{"compound": "(311) L12 TiCo3 surface", "space_group": "Pm-3m", "system": "slab thickness = 4.3 Å", "method": "GGA-PBEsol", "remark": "doubtful", "electronic density of states near the Fermi level (within about 0.2 eV) [states/eV per atom]": 1.151, "spin polarization ratio near the Fermi energy [%]": -58.29, "largest local magnetic moment (spin contribution) [μ_B]": 1.523}
{"compound": "silver oxide Ag3O", "space_group": "P-31m", "system": "neutral Ag vacancy (V_Ag), in the oxygen-rich limit, using a cell of 24 atoms", "method": "LDA", "remark": "doubtful: it includes the strain energy of another functional's geometry", "formation energy E_f [eV]": 1.33}
{"compound": "Pt4Pd5Zn4 intermetallic", "system": "thin (110)-oriented layer, ~14 Å thick, indexed on the ordered crystal's axes, outermost Pt replaced by Ir", "method": "HISS", "electronic density of states near the Fermi level (within about 0.2 eV) [states/eV per atom]": 0.292, "spin polarization ratio near the Fermi energy [%]": -0.97, "largest local magnetic moment (spin contribution) [μ_B]": 1.539}
{"compound": "Sc6IrTeSe", "space_group": "P-62c", "method": "PET-OMAD-S (machine-learned potential)", "average volume per atom [Å^3/atom]": 20.4}
{"compound": "YPt6Ga", "space_group": "P4/mmm", "system": "Sn substituting for Ga, 1 in 4", "method": "r²SCAN", "energy of substitution [eV]": 0.27}
{"compound": "Hf2Ta2C3N", "space_group": "Pmmm", "system": "neutral C interstitial, 32-atom cell, from the pure elements", "method": "GGA-PBEsol", "formation energy E_f [eV]": 4.11}
{"compound": "Sc2RuIr intermetallic", "space_group": "Fm-3m", "system": "(110) slab, slab thickness = 4.5 Å", "method": "HSE06", "theoretical band-gap energy [eV]": 0.00}
{"compound": "chromium phosphide CrP2", "space_group": "C2/m", "system": "(100) slab, slab thickness = 3.5 Å", "method": "GGA-PBEsol", "work function Φ [eV]": 4.73}
{"compound": "(100) FeSbSe surface", "space_group": "P2_1/c", "system": "slab thickness = 11.3 Å", "method": "r²SCAN", "ionization potential (IP) [eV]": 4.77}
{"compound": "CaMg2CdTeSe3", "space_group": "Immm", "method": "GGA-PBEsol", "remark": "doubtful", "average electronic part of the relative permittivity": 8.274, "orientationally averaged refractive index in the long-wavelength limit": 2.877}
{"compound": "half-Heusler TiPtGe", "system": "Co atom occupying a Ti lattice site (Co_Ti), site fraction 1/8", "method": "r²SCAN", "total magnetic moment per cell [μ_B]": 4.999, "largest local magnetic moment (spin contribution) [μ_B]": 2.504}
{"compound": "pyrite-type SnO2", "system": "Li atom occupying a Sn lattice site (Li_Sn), site fraction 1/16", "observed": "undoped SnO2 (P42/mnm): band gap 3.59 eV", "method": "r²SCAN", "theoretical widest gap in the density of states around E_F [eV]": 1.291, "theoretical HOMO-LUMO energy gap ΔE_HL [eV]": 0.066}
{"compound": "MnGa2S3Te", "space_group": "P1", "system": "Ti substituting for Ga (site 1 of 2), 1 in 10", "method": "r²SCAN", "lattice constant a [Å]": 5.548, "lattice parameter b [Å]": 5.740, "unit-cell edge length c [Å]": 6.550, "mean dopant-site bond length (CN = 4) [Å]": 2.432, "volume change per atom [%]": 0.705}
{"compound": "RhCo4", "space_group": "P-6m2", "system": "Ru substituting for Rh, 16.7% Ru", "method": "r²SCAN+rVV10", "electronic density of states near the Fermi level (within about 0.4 eV) [states/eV per atom]": 0.879, "spin polarization ratio near the Fermi energy [%]": -51.80, "total magnetic moment per cell [μ_B]": 47.56, "largest local magnetic moment (spin contribution) [μ_B]": 2.080}
{"compound": "palladium selenide PdSe", "space_group": "R3m", "system": "(11-20) slab, slab thickness = 10.6 Å", "method": "GGA-PBEsol", "work function Φ [eV]": 5.18}
{"compound": "PdNiSn4 intermetallic", "space_group": "P2_1/c", "system": "(010) slab, slab thickness = 10.4 Å", "method": "HSE03", "theoretical band-gap energy [eV]": 0.00}
{"compound": "SrCuSF", "space_group": "P4/nmm", "system": "Bi atom occupying a S lattice site (Bi_S), site fraction 1/8", "method": "PET-OMat-S (machine-learned potential)", "energy of substitution [eV]": 2.98}
{"compound": "Co8Ni intermetallic", "space_group": "I4/mmm", "system": "neutral H in an interstitial position (H_i), supercell of 27 atoms", "method": "r²SCAN", "electronic density of states near the Fermi level (within about 0.4 eV) [states/eV per atom]": 0.808, "spin polarization ratio near the Fermi energy [%]": -68.41, "total magnetic moment per cell [μ_B]": 46.32, "largest local magnetic moment (spin contribution) [μ_B]": 1.959}
{"compound": "LuPdAs", "space_group": "P31m", "method": "r²SCAN+rVV10", "theoretical HOMO-LUMO energy gap ΔE_HL [eV]": 0.000}
{"compound": "Mn3Si2", "space_group": "R-3m", "method": "r²SCAN", "electronic density of states near the Fermi level (within about 0.4 eV) [states/eV per atom]": 0.593, "spin polarization ratio near the Fermi energy [%]": -43.10, "largest local magnetic moment (spin contribution) [μ_B]": 2.673}
{"compound": "zirconium aluminum silicide ZrAl2Si", "space_group": "I4/mmm", "system": "(100) slab, slab thickness = 3.8 Å", "method": "r²SCAN", "electronic density of states near the Fermi level (within about 0.2 eV) [states/eV per atom]": 0.877}
{"compound": "ilmenite-type MgSnO3", "space_group": "R-3", "method": "RPA@r²SCAN", "formation energy from the elements [eV atom⁻¹]": -2.38}
{"compound": "RbHgTlCl6", "space_group": "P312", "system": "(11-20) surface, 3.4 Å film", "method": "GGA-PBEsol", "mean distance to the closest neighbouring atom [Å]": 2.511, "slab thickness between the outermost nuclei [Å]": 3.379, "separation of the closest pair of atoms [Å]": 2.324}
{"compound": "Y3Ir intermetallic", "space_group": "Pnma", "system": "(100) slab, slab thickness = 3.6 Å", "method": "r²SCAN", "mean distance to the closest neighbouring atom [Å]": 2.653, "slab thickness between the outermost nuclei [Å]": 3.499, "separation of the closest pair of atoms [Å]": 2.493}
{"compound": "RbMgSb", "space_group": "P4/nmm", "system": "(100) surface, 17.0 Å film", "method": "GGA-PBEsol", "ionization potential (IP) [eV]": 3.49}
{"compound": "Sc4FeGa intermetallic", "space_group": "C2/c", "system": "(010) slab, slab thickness = 11.5 Å", "method": "LDA", "electronic density of states near the Fermi level (within about 0.2 eV) [states/eV per atom]": 1.006}
{"compound": "YAu2Ga2 intermetallic", "space_group": "P4/nmm", "system": "(100) slab, slab thickness = 6.4 Å", "method": "r²SCAN", "work function Φ [eV]": 4.33}
{"compound": "Sr2Ni3 intermetallic", "system": "thin (110)-oriented layer, thickness ≈ 9 Å", "method": "r²SCAN", "electronic density of states near the Fermi level (within about 0.2 eV) [states/eV per atom]": 0.906}
{"compound": "MgCd2Hg2Te5", "space_group": "R3m", "system": "(11-20) surface, 6.9 Å film", "method": "HSE06", "theoretical band-gap energy [eV]": 1.95}
{"compound": "Cd3Hg3SeTe5", "space_group": "Cm", "system": "S atom occupying a Te lattice site (S_Te) (site 4 of 5), with 20% sulfur", "method": "r²SCANh", "theoretical widest gap in the density of states around E_F [eV]": 0.525, "theoretical HOMO-LUMO energy gap ΔE_HL [eV]": 0.525}
{"compound": "MgYCu2", "space_group": "Fm-3m", "method": "GGA-PBEsol", "electronic density of states near the Fermi level (within about 0.2 eV) [states/eV per atom]": 0.793, "Fermi-surface average of v_F [10⁵ m/s]": 4.482}
{"compound": "Ti2VFe intermetallic", "space_group": "P4/mmm", "method": "r²SCAN", "θ_D from elastic constants [K]": 489.2}